BaBiO3 (R-3): theory against experiment

### Volume
| source | value | notes |
|---|---|---|
| r2SCAN | 18.33 Å³/atom | calculated |
| lab | 16.52 Å³/atom | diffraction |